- NiTiO3 [R32], R32 atomic arrangement with 88% mixed pairs: DFT-PBEsol (remark: not the ground state) energy of formation -2.1 eV per atom [observed: NiTiO3 (R-3): formation enthalpy = -1201 kJ/mol, or -2.4904 eV/atom (298 K)]
- Ce2S2Cl5 [Cmmm]: DFT-PBEsol density of states within about 0.2 eV of the Fermi level 0.991 states/eV per atom, spin polarisation near the Fermi level -62.56 %, largest spin moment on one atom 0.233 μB
- CsSnSb [P6_3mc]: DFT-PBEsol hole mass (harmonic mean over directions) 0.197 m_e, shear modulus (Hill average) 12.90 GPa, Young's modulus (Hill average) 32.59 GPa, elastic constant C11 39.33 GPa, elastic constant C12 17.37 GPa
- Ba2IrPtIn4 [Amm2], +2% uniaxial strain along [010]: DFT-r2SCAN density of states within about 0.2 eV of the Fermi level 0.378 states/eV per atom, energy relative to the unstrained cell 2.095 meV/atom, uniaxial stress, positive in tension 1.249 GPa
- MgHfNi4 [F-43m]: DFT-r2SCAN Poisson's ratio (Hill average) 0.300, longitudinal speed of sound in a polycrystal 5.457 km/s, transverse speed of sound in a polycrystal 2.917 km/s, elastic Debye temperature 412.8 K
- N [P2_1], 2 GPa: B1WC calculated band gap 8.4 eV [observed: N2 (Pa-3): optical gap = 8.5 eV (film, 6 K, VUV absorption)]
- BaCa3S4 [Cmmm], P-1 order: PET-OMat-S (machine-learned potential) volume 26 Å³ per atom
- Co2NiPd [P2_1/m], lattice parameters set to Co2NiCu values: DFT-HSE06 (remark: doubtful: the cell isn't fully relaxed) density of states within about 0.2 eV of the Fermi level 0.318 states/eV per atom, spin polarisation near the Fermi level -28.14 %, largest spin moment on one atom 2.291 μB